Calculated properties

| formula | symmetry | expt. | functional | volume [Å³/atom] |
|---|---|---|---|---|
| AuCs2I6Sc | No. 123 | - | rev-vdW-DF2 | 41 |
| NaGaBrCl3 | Cm | - | r²SCAN+rVV10 | 27 |
| BaBr3Na | No. 62 | - | r2SCAN meta-GGA | 31 |
| GeLaNaS4 | No. 11 | - | r2SCAN meta-GGA | 25 |
| AuGeSc | No. 187 | AuGeSc (P63mc): volume 18.34 Å³/atom (diffraction) | BEEF-vdW | 19 |
| lithium scandium oxide | No. 141 | - | r2SCAN meta-GGA | 10 |
| HgLi2Na6 | No. 129 | - | r2SCAN meta-GGA | 30 |
| As2Cd2K | No. 139 | - | r2SCAN meta-GGA | 26 |
| AgI5Ti | No. 82 | - | r²SCAN+rVV10 | 38 |
| Cu2ZnGa | Fm-3m | - | DFT (PBEsol) | 13 |
| CuMgP | No. 62 | - | r²SCAN+rVV10 | 15 |
| FIN2Sr4 | No. 166 | - | r2SCAN meta-GGA | 23 |